Formula, Symmetry, Method, Formation energy [eV/atom], observed
La6P2OSe3, C2/m, r2SCAN+rVV10, -2.24, -
CrNiSe4, "C2/m, No. 12", r2SCAN+rVV10, -0.47, -
InSiSe3, C2/m, r2SCAN+rVV10, -0.51, -
F6K4Na, "R-3c, No. 167", r2SCAN, -2.64, -
FeRu2Sn, "Fm-3m, No. 225", r2SCAN, -0.10, -
AgCl6Mo, "P-1, No. 2", r2SCAN+U+rVV10, -0.84, -
O6Sr2TaTl, "P2_1/c, No. 14", r2SCAN, -2.68, -
Ba2ScCmO6, "Fm-3m, No. 225", r2SCAN, -3.09, -
Ba2MgGa3, Imm2, r2SCAN, -0.41, -
C16H26Cl2CoN2O2, "P-1, No. 2", r2SCAN+rVV10, -0.27, -
Zn2PdCl6, C2/c, r2SCAN+rVV10, -1.14, -
Hg3MgTe4, "Pmn2_1, No. 31", r2SCAN+rVV10, -0.36, -
La2Pt3ZnSi4, P-4m2, r2SCAN, -1.07, -
SbZr2, "P-62m, No. 189", r2SCAN, -0.70, -
FeHfO6Ta, "P4_2nm, No. 102", r2SCAN+U, -3.00, -
Ti2AlB2, P4/mbm, r2SCAN, -0.76, -
Bi2Hf6Nb, "P-62m, No. 189", r2SCAN, -0.09, -
Ti5Ga2Sb2, Cmce, r2SCAN, -0.56, -
AlAu2Pd, "Fmmm, No. 69", r2SCAN, -0.43, -
Ni5AlSe8, F-43m, r2SCAN, -0.44, -
As2MnRh, "Pmc2_1, No. 26", r2SCAN, -0.44, -
alpha-Cs2MoO4, "Pnma, No. 62", r2SCAN, -2.29, "formation enthalpy = -2.24 eV/atom (298 K, thermochemical tables)"
La8S3Se4Si, "R-3m, No. 166", r2SCAN+rVV10, -2.19, -
BaCaCuS3, C2/m, r2SCAN, -1.66, -
AgCl6Fr2Gd, "Fm-3m, No. 225", r2SCAN+rVV10, -2.19, -
Zr5NbRh4, P4/mmm, r2SCAN, -0.65, -
Br4GaNaTl2, "P2/m, No. 10", r2SCAN+rVV10, -1.02, -
Ca2Ni3Si5, "Ibam, No. 72", r2SCAN, -0.60, -
Y6Cu11O24, P-1, r2SCAN, -1.89, -
GaLaO5Zr, "C2/c, No. 15", r2SCAN, -3.23, -
N2NpSmTe, "P2_1/m, No. 11", r2SCAN, -1.67, -
Au15In2Y2, "R-3m, No. 166", r2SCAN, -0.29, -